With DFT (PBE), we obtain for the (010) face of AgTlTe in Pnma, no. 62 (7.4 Å thick) an ionization potential (IP) of 4.7 eV. Calculations on a neutral Ge vacancy (6-fold site) in Sn3Ge3N8 in R-3m (28-atom cell) with DFT (PBEsol) yield a calculated widest band gap in the vicinity of the Fermi level of 0.296 eV and a calculated E_LUMO − E_HOMO of 0.000 eV. Calculations on the (110) face of CrS2 in I-42d, no. 122 (7.2 Å thick) with PET-OMat-S (machine-learned potential) (remark: doubtful: the cells may differ in a second way, such as a distortion that only some of them made, so their differences needn't come from the stated change) yield a surface energy γ of 0.0 J m-2. With DFT (PBE), we obtain for B incorporated on the Zn sublattice (site 7 of 7) in ordered Hg₀.₁₂₅Zn₀.₈₇₅Te in Pm (7.14% B doping) a calculated widest band gap in the vicinity of the Fermi level of 0.309 eV and a calculated E_LUMO − E_HOMO of 0.000 eV. With PBE+D3(BJ), we obtain for ordered MoS0.5Se1.5 in P2/m, no. 10 a calculated minimum direct energy gap of 1.099 eV. Calculations on LuIn3 in Pm-3m, no. 221 with MACE-MPA-0 (machine-learned potential) yield a V/N of 24 Å^3/atom. In experiments on it, the volume is 23.59 Å³/atom (diffraction). Calculations on a sheet of Sb2OS2 in P4/nmm, no. 129 (2-layer-thick film) with DFT (LDA) yield an electron affinity (EA) of 4.6 eV. Calculations on L12 Pd3Fe with DFT (LDA) (remark: doubtful) yield a mean Fermi velocity ⟨v_F⟩ of 2.645 10⁵ m/s. With PBE+rVV10L, we obtain for the (001) face of NaCl-type TlBr (6.8 Å thick) an ionization potential (IP) of 5.5 eV. With DFT (PBE), we obtain for the (11-20) face of ordered In0.25Ga0.5Al0.25As in R3m, no. 160 (4.1 Å thick) a calculated minimum direct energy gap of 1.777 eV. With DFT (PBE), we obtain for ScIn4AlN6 in Cm, no. 8 a unit-cell edge length a of 12.78 angstrom, a cell length b of 3.484 angstrom and a lattice parameter c of 8.254 angstrom. Calculations on Ti2CuAl in Pmmm, no. 47 with DFT (PBE) yield a density of states within about 0.4 eV of the Fermi energy of 0.995 states/eV per atom. With revPBE+D3, we obtain for a sheet of β-GaS in P63/mmc (3 layers) an electron affinity (EA) of 3.7 eV. With DFT (LDA), we obtain for Ge3C in P63mc (remark: doubtful: it includes the strain energy of another functional's geometry) a ΔH_f of 0.6 eV atom⁻¹. With PBE+D3, we obtain for a P-on-O substitution (P_O) (6-fold site) in hexagonal La2O3 ((0001)-oriented, in-plane biaxial strain of +1.5%, 1 of 18 sites doped) (remark: doubtful: it includes the strain energy of another functional's geometry) a substitution energy of 5.7 eV. With DFT (PBE), we obtain for the (11-20) surface of InGaAsBi in R3m (8.8 Å film) (remark: doubtful: it includes the strain energy of another functional's geometry) a surface energy γ of 0.4 J m-2. Calculations on the neutral In self-interstitial (In_i) in ordered In0.5Ga0.5P in P3m1, no. 156 (pure-element reservoirs, 32-atom supercell) with DFT (LDA) yield a formation energy E_f of 2.7 eV. Calculations on the (001) face of rock-salt NbC (8.9 Å thick) with DFT (PBEsol) yield an electron work function of 3.7 eV. As measured, NbC (Fm-3m) has a work function of 4.02 eV (298 K). Calculations on the (11-20) face of ordered Si0.5Ge0.5 in P3m1, no. 156 (6.0-Å-thick slab passivated with hydrogen) with DFT (PBE) yield an ionization potential (IP) of 4.7 eV. Calculations on the (110) face of LiZnP in F-43m, no. 216 (6.1 Å thick) with PET-OMAD-S (machine-learned potential) yield a surface energy γ of 0.7 J m-2. With DFT (PBEsol), we obtain for the (11-20) face of CSi3 in R3m, no. 160 (4.9 Å thick) a surface energy γ of 1.2 J m-2. With DFT (PBE), we obtain for the (010) face of InS in Pnnm, no. 58 (10.7 Å thick) a surface energy γ of 0.7 J m-2. With AM05, we obtain for the (010) face of Hf3C2N in Immm, no. 71 (4.6 Å thick) (remark: doubtful: it includes the strain energy of another functional's geometry) a surface energy γ of 2.1 J m-2. With DFT (r2SCAN), we obtain for a neutral vacant Cd site (Va_Cd) in spinel Lu2CdS4 (cell size N_atoms = 28) a calculated widest band gap in the vicinity of the Fermi level of 1.958 eV and a calculated E_LUMO − E_HOMO of 0.000 eV. Experimentally, undoped Lu2CdS4 (Fd-3m) has a band gap of 2.5 eV (powder, 300 K, optical).